Calculated properties

Crystal  Space group  Case  measured  Functional  Remark  Result
Pb6ZnSe7  R-3m  +3.6% uniaxial strain along [0001], other dimensions held  -  DFT (PBEsol)  -  energy difference ΔE with respect to the unstrained lattice 8.533 meV/atom; longitudinal stress in uniaxial tension (+) or compression (−) 2.789 GPa
Ga₄C  P4̄3m  -  -  DFT (r2SCAN)  -  unit cell dimension a 4.296 Å; mass per unit volume 6.092 g/cm3; average nearest-neighbour interatomic distance 2.044 Å; shortest Ga–neighbor distance in the first coordination shell 2.044 Å; longest Ga bond length in the first coordination shell 2.044 Å
Fe₅Co₂MnNi₂  P4/mmm  [100] axis strained by -3%, remaining dimensions unchanged  -  DFT (PBEsol)  -  average nearest-neighbour interatomic distance 2.392 Å; shortest Mn–neighbor distance in the first coordination shell 2.397 Å; longest Mn bond length in the first coordination shell 2.849 Å
VNb2CN2  P-6m2  -  -  SCAN  -  D(E) averaged from about 0.2 eV below to about 0.2 eV above E_F 0.400 states/eV per atom
In₄NAs₃  Amm2  -  -  DFT-LDA  -  average volume per atom 23.9 Å³/atom
MnPtAs  F4̄3m  -  -  DFT (PBE)  -  average volume per atom 18.1 Å³/atom
HfTaNb₂N₄  P2/m  -  -  PET-OMat-S (machine-learned potential)  -  minimum optical phonon frequency ω_min at the Γ point (imaginary modes negative) -184.2 1/cm
WNi  R3̄m  -  -  DFT (PBEsol)  -  average volume per atom 13.3 Å³/atom
MgFe₂F₈  I422  -  -  PBE+U  -  max. atomic spin moment m_s 4.420 μ_B
RbAlO₂  Fd3̄m  (110) biaxial strain, ε = -1.5%  -  DFT-LDA  doubtful  orientationally averaged effective hole mass (harmonic average) 1.387 m0
ordered Al₀.₇₅Ga₀.₂₅Sb₀.₅As₀.₅  Cmm2  (001) biaxial strain, ε = +3.6%  -  GW (G₀W₀@PBE)  -  computed direct gap E_g,dir 0.775 eV
Ru₂CoNiAl₄  R3̄m  -  -  WC  doubtful: it includes the strain energy of another functional's geometry  enthalpy of formation -0.67 eV per atom
InGaY2N4  Pm  -  -  DFT (PBEsol)  doubtful  orientationally averaged effective hole mass (harmonic average) 1.994 m0
cubic CaTiO3  Pm-3m  -  CaTiO3 (Pnma): formation enthalpy -397.4 kcal/mol  DFT (PBE)  -  enthalpy of formation -3.08 eV per atom
Cu2ZnZrSe4  I-42m  -  -  DFT (PBEsol)  -  electron effective mass m* 0.60 m0
LaYIn2O6  P3m1  at 6 GPa  -  DFT (r2SCAN)  -  unit cell dimension a 3.628 Å; lattice constant c 11.46 Å; mass per unit volume 7.034 g/cm3; average nearest-neighbour interatomic distance 2.245 Å; shortest O–neighbor distance in the first coordination shell 2.147 Å; longest O bond length in the first coordination shell 3.116 Å
SiO₂  P6₂22  +2.4% (101̄0) biaxial strain, out-of-plane dimension fixed  -  DFT (r2SCAN)  doubtful  orientationally averaged effective hole mass (harmonic average) 2.749 m0; energy difference ΔE with respect to the unstrained lattice 15.16 meV/atom
ZnCu3O4  P4mm  -  -  DFT-LDA  -  average volume per atom 11.1 Å³/atom
wurtzite MgO  P63mc  -2.4% uniaxial strain along [1-100]  unstrained MgO (rocksalt, Fm-3m): highest zone-centre phonon 396.5 cm⁻¹ (single crystal, 295 K, infrared reflectance)  MACE-MPA-0+D3(BJ) (machine-learned potential)  without LO-TO splitting  maximum zone-center phonon frequency (no LO-TO splitting) 537 1/cm
LaCuS₂  P2₁/c  -  -  DFT (PBEsol)  -  electron effective mass m* 0.47 m0
Pt₂Ga₃  P3̄m1  -  -  revPBE  -  D(E) averaged from about 0.2 eV below to about 0.2 eV above E_F 0.233 states/eV per atom
Pt₆GeSi₂  P6̄2m  -3% uniaxial strain parallel to [112̄0]  -  DFT (PBEsol)  -  average volume per atom 14.7 Å³/atom
AuMn₂TiO₄  Pmmm  -  -  DFT (PBE)  doubtful: it includes the strain energy of another functional's geometry  enthalpy of formation -1.28 eV per atom
CoNiTi₂O₆  R3  +2.4% uniaxial strain parallel to [0001]  -  DFT (PBEsol)  not the ground state  computed band gap 0.17 eV